{"formula": "VNi2Zn", "sg": "No. 123", "case": "(110) facet, 9.0 Å film", "xc": "PBEsol", "surface energy [J/m^2]": 2.45}
{"formula": "YZnNiGe2", "sg": "No. 119", "xc": "PBEsol", "density of electronic states g(E) within roughly 0.4 eV on either side of the Fermi level [states/eV per atom]": 0.248}
{"formula": "ordered Cd0.2Hg0.8Te", "sg": "No. 8", "case": "aluminum-on-mercury substitution (Al_Hg) (site 2 of 2), 1 in 12", "xc": "PET-OMat-S (machine-learned potential)", "ΔE_sub [eV]": -0.56}
{"formula": "Sr2NiZn2P3", "sg": "No. 194", "case": "copper-on-zinc substitution (Cu_Zn), 1 in 12", "xc": "r²SCAN", "remark": "doubtful: two programs disagree under PBEsol", "M_tot per cell [μ_B]": 2.112}
{"formula": "Sc4Ga2Ge3O15", "sg": "Cc", "xc": "PBEsol", "average electron effective mass [m_0]": 0.46}
{"formula": "Cs2PbPdCl6", "sg": "No. 225", "case": "platinum-on-palladium substitution (Pt_Pd), 1 in 4", "xc": "PET-OMat-S (machine-learned potential)", "ΔE_sub [eV]": 0.68}
{"formula": "V5Cr4Zn", "sg": "No. 123", "case": "(101) facet, 5.7 Å film", "xc": "r²SCAN", "density of electronic states g(E) within roughly 0.2 eV on either side of the Fermi level [states/eV per atom]": 1.119}
{"formula": "Cs4HgP2", "sg": "No. 166", "xc": "SevenNet-l3i5 (machine-learned potential)", "Hill-averaged shear modulus G_H [GPa]": 3.91, "modulus of elasticity (Hill average) [GPa]": 10.28, "c11 [GPa]": 14.37, "c12 [GPa]": 7.35, "c13 [GPa]": 5.90, "c33 [GPa]": 16.83}
{"formula": "α′-AlH3", "case": "neutral aluminum vacancy (V_Al) (site 1 of 2), 72-atom cell, Al-rich", "xc": "PBEsol", "defect formation energy [eV]": 3.61}
{"formula": "orthorhombic ZnGeN2", "sg": "No. 33", "case": "fluorine-on-nitrogen substitution (F_N) (site 1 of 2), 1 in 16", "xc": "HSE06", "calculated widest DOS gap near the Fermi level E_F [eV]": 3.091, "calculated ε(lowest unoccupied) − ε(highest occupied) [eV]": 3.091, "expt.": "undoped ZnGeN2 (Pna21): band gap 3.42 eV (powder)"}
{"formula": "LaRhSi3", "sg": "No. 107", "xc": "r²SCAN", "density of electronic states g(E) within roughly 0.4 eV on either side of the Fermi level [states/eV per atom]": 0.318}
{"formula": "Ca2ZrSnS6", "sg": "No. 14", "case": "(010) facet, 3.5 Å film", "xc": "PBEsol", "mean nearest-neighbour distance [Å]": 2.471, "slab thickness between the outermost nuclei [Å]": 2.409, "minimum atomic pair distance r_min [Å]": 2.318}
{"formula": "Mg2YNi", "sg": "Cmcm", "xc": "r2SCAN+rVV10", "remark": "doubtful: it includes the strain energy of another functional's geometry", "formation energy per atom [eV atom⁻¹]": -0.20}
{"formula": "PtTa2Se6", "case": "neutral tantalum vacancy (V_Ta) in a sheet, 27-atom cell", "xc": "r²SCAN", "density of electronic states g(E) within roughly 0.4 eV on either side of the Fermi level [states/eV per atom]": 0.197}
{"formula": "AlB2", "sg": "P6/mmm", "case": "Au substituting for Al, 1 in 24", "xc": "optB88-vdW", "density of electronic states g(E) within roughly 0.4 eV on either side of the Fermi level [states/eV per atom]": 0.134}
{"formula": "SmSF", "sg": "No. 129", "xc": "r²SCAN", "density of electronic states g(E) within roughly 0.4 eV on either side of the Fermi level [states/eV per atom]": 0.848, "spin polarisation near the Fermi level [%]": 92.18, "highest spin magnetic moment among all atomic sites [μ_B]": 5.128}
{"formula": "Ti3TaIn2", "sg": "No. 123", "case": "niobium-on-tantalum substitution (Nb_Ta), 1 in 4", "xc": "PBEsol", "ΔE_sub [eV]": -0.08}
{"formula": "LiTl", "sg": "No. 221", "case": "(110) facet, 21.7 Å film", "xc": "r²SCAN", "mean nearest-neighbour distance [Å]": 2.969, "slab thickness between the outermost nuclei [Å]": 19.86, "minimum atomic pair distance r_min [Å]": 2.931}
{"formula": "Hf4Zr3C7", "sg": "R-3m", "case": "neutral C vacancy (site 4 of 4), 42-atom cell, from the pure elements", "xc": "PBEsol", "defect formation energy [eV]": 1.02}
{"formula": "ZnPbF6", "sg": "No. 148", "case": "gold-on-zinc substitution (Au_Zn), 1 in 4", "xc": "DD-PBE0", "calculated ε(lowest unoccupied) − ε(highest occupied) [eV]": 3.640, "M_tot per cell [μ_B]": 1, "highest spin magnetic moment among all atomic sites [μ_B]": 0.781}
{"formula": "Y6CuSe3S2", "sg": "No. 12", "case": "(010) facet, 17.8 Å film", "xc": "HSE06", "calculated energy gap [eV]": 0.00}
{"formula": "TaSn2S4Se2", "sg": "No. 164", "case": "lead-on-tin substitution (Pb_Sn), 1 in 8", "xc": "r2SCAN+rVV10", "density of electronic states g(E) within roughly 0.4 eV on either side of the Fermi level [states/eV per atom]": 0.258}
{"formula": "InAl5P6", "sg": "No. 21", "xc": "TASK", "calculated widest DOS gap near the Fermi level E_F [eV]": 2.529, "calculated ε(lowest unoccupied) − ε(highest occupied) [eV]": 2.529}
{"formula": "ordered In0.2Al0.8As0.6Sb0.4", "sg": "No. 5", "case": "(100) facet, 14.1 Å film", "xc": "PBEsol", "VBM depth below vacuum [eV]": 5.00}